Computed values

We ran r2SCAN+rVV10 on CuScS2 (P3m1) and found that its theoretical VBM–CBM gap is 1.05 eV. When it is measured, the band gap is 2.05 eV (powder, diffuse reflection spectroscopy).
We ran r²SCAN on a Sr5Ge3(213) slab (I4/mcm, tetragonal) and found that its surface energy per unit area is 0.66 J/m².
We ran r2SCAN+rVV10, without spin-orbit coupling, at 300 K on Y3AgSiSe7 (P63, hexagonal) and found that its electron effective mass for density of states calculations is 1.36 m₀ and its valence-band DOS effective mass is 1.59 m₀.
We ran HSE on CdAlSbTe (Pmn21) and found that its theoretical direct gap Eg^dir is 1.84 eV and its theoretical electronic band gap Eg with SOC included is 1.61 eV.